Computed values

1. In3Ag2Co2Sb3 (P3m1), -2.4% uniaxial strain along [1-100]: PBEsol N(E) within ~0.2 eV of EF 0.536 states/eV per atom, strain energy 2.015 meV per atom, applied uniaxial stress (σ > 0 for tension) -1.360 GPa
2. MoTa6 (I4/mmm), (110) biaxial strain, ε = -3%: PET-OMat-S (machine-learned potential) strain energy 22.24 meV per atom, ⟨σ∥⟩ (tension positive) -7.267 GPa
3. Ge3STe2 (Cm): r2SCAN+rVV10 me* 0.20 m₀
4. gamma-MnS (P63mc), at 6 GPa: PBEsol (remark: not the ground state) N(E) within ~0.2 eV of EF 0.712 states/eV per atom, mean Fermi velocity ⟨vF⟩ 2.707 10⁵ m/s, max. atomic spin moment ms 0.000 μ_B [experiment: MnS (wurtzite, P63mc) at ambient pressure: ordered moment = 5 μB (for Mn)]
5. NbNi2Al5 (I4/mmm): MACE-MPA-0 (machine-learned potential) G_VRH 92.94 GPa, Young's modulus (Voigt–Reuss–Hill average) 231.0 GPa, elastic stiffness constant C11 244.6 GPa, elastic stiffness constant C12 78.31 GPa, elastic stiffness constant C13 107.8 GPa, elastic stiffness constant C33 279.6 GPa
6. NiCoRu4Ta2 (P4/mmm), -2% [001] uniaxial strain: PBEsol N(E) within ~0.2 eV of EF 1.037 states/eV per atom, applied uniaxial stress (σ > 0 for tension) -3.540 GPa
7. NbHf3CN2 (Imm2), -0.5% [001] uniaxial strain: r2SCAN length of lattice vector a 4.440 Å, b-axis length 4.558 Å, lattice parameter c 9.058 Å, D_calc 12.11 g/cm³, nearest-neighbor distance averaged over all atoms 2.197 Å, shortest bond length from C to its first coordination sphere 2.224 Å
8. Ag2Mo (Cmcm): N12 formation energy 0.6 eV per atom
9. C12H12I4CuN2 (P-1): optB88-vdW (remark: doubtful: it includes the strain energy of another functional's geometry) formation energy -0.2 eV per atom
10. Co7W (Fm-3m), (001) biaxial strain, ε = +1%: LDA strain energy 1.726 meV per atom, ⟨σ∥⟩ (tension positive) 2.837 GPa
11. InCoS2 (R-3m): LDA (remark: without LO-TO splitting) ω_max(Γ) 395 1/cm
12. B2 AlTi: r2SCAN-L formation energy -0.3 eV per atom [experiment: AlTi (P4/mmm): formation enthalpy = -0.3773 eV/atom]
13. NiMn5 (P-62m): TPSS N(E) within ~0.2 eV of EF 1.301 states/eV per atom
14. Co8W2NbTa (P3m1), -1.5% [1-100] uniaxial strain: WC N(E) within ~0.4 eV of EF 1.481 states/eV per atom
15. LaBi2O4Cl (P4/mmm): r2SCAN+rVV10 me* 0.29 m₀
16. Y2Ru6Al3B (P-6m2): LDA computed band gap 0.0 eV
17. Ru6CoNi (Pm-3): r2SCAN D_calc 11.37 g/cm³, nearest-neighbor distance averaged over all atoms 2.434 Å, length of lattice vector a 4.729 Å, mean bond length between the Ni site and its 12 nearest neighbours 2.643 Å
18. C18H10F2N2O4 (P-1): vdW-DF3-opt1 N(E) within ~0.4 eV of EF 0.084 states/eV per atom
19. Mo2TaNbAs6 (Cm): HISS N(E) within ~0.2 eV of EF 0.295 states/eV per atom
20. In2Ni2Sr (C2/m): r2SCAN computed band gap 0.0 eV
21. HfAgScTe4 (Imma): r2SCAN computed band gap 0.0 eV
22. NiTa3W2 (Cm): HSE06 N(E) within ~0.2 eV of EF 0.554 states/eV per atom
23. SrSnSe2 (Pmc21): WC (remark: doubtful: the gap is so narrow that the bands may be crossed or inverted) computed band gap 0.1 eV
24. CoKBr3 (P63/mmc), nonmagnetic calculation: PBEsol V/N 25 A^3/atom
25. LuLi3As2 (P-3m1): SevenNet-l3i5 (machine-learned potential) bulk modulus 58 GPa
26. Tl2MoNaF6 (Fm-3m): sX-LDA max. atomic spin moment ms 2.679 μ_B
27. SrLaO2Br (I4mm): RS-DDH computed band gap 5.0 eV
28. SnNiRe (P-43m), external pressure of 20 GPa: SevenNet-0 (machine-learned potential) V/N 16 A^3/atom
29. SnTa2O6 (C2/m), (001) biaxial strain, ε = -1.6%: r2SCAN longest Sn–X distance (X = first-shell neighbor) 2.486 Å, ε⊥ (normal to the (001) plane) 1.593 %
30. TaNaO2 (P63/mmc): HSE06 computed direct band gap 2.374 eV, orientationally averaged effective hole mass (harmonic average) 0.629 m₀
31. PtIrBa2S6 (Fm-3m): HSEsol computed band gap 0.0 eV
32. roquesite (InCuS2): HSE06 computed band gap 1.2 eV [experiment: band gap = 1.53 eV (bulk)]